DFT results

- CoV (space group Pm-3m): OFR2 mean atomic volume 11.8 Å³ per atom
- SrTe3 (space group P-42_1m): r2SCAN+D3(BJ) mean atomic volume 32.4 Å³ per atom
- CoAgAl5 (space group R3m): PET-OMat-S (machine-learned potential) mean atomic volume 15.4 Å³ per atom
- Mo2NiPt (space group Pmm2): r2SCAN mean atomic volume 14.1 Å³ per atom
- C40 NbSi2 (space group P6222): PET-OMat-S (machine-learned potential) mean atomic volume 14.8 Å³ per atom [expt.: volume 14.60 Å³/atom (diffraction)]
- PPbZr2 (space group P6_3/mmc), under biaxial strain of -1% in the (10-10) plane: r2SCAN mean atomic volume 21.7 Å³ per atom
- Bi2Cr2Ra (space group I4/mmm): r2SCAN mean atomic volume 30.3 Å³ per atom
- CdMgO5Zn3 (space group P1): PBEsol mean atomic volume 12.6 Å³ per atom
- Zn4SeTe2S (space group Cm), +1.6% uniaxial strain along [001]: HSE06 mean atomic volume 25.3 Å³ per atom
- CaCoGa2Mg (space group P4/mmm): PBEsol mean atomic volume 19.5 Å³ per atom
- Cd3ZnS2Se2 (space group P3m1): r2SCAN mean atomic volume 25.6 Å³ per atom
- Ni6SbSi (space group P4/mmm): BLYP mean atomic volume 12.5 Å³ per atom
- Co4FeTi (space group F-43m): PET-OMat-S (machine-learned potential) mean atomic volume 12.1 Å³ per atom
- AgBa2CoN2 (space group Pmmm): PBEsol mean atomic volume 19.6 Å³ per atom
- rock-salt YN (space group Fm-3m): WC mean atomic volume 14.4 Å³ per atom [expt.: volume 14.65 Å³/atom (diffraction)]
- HfMo2N2V (space group Amm2): HSE06 mean atomic volume 12.4 Å³ per atom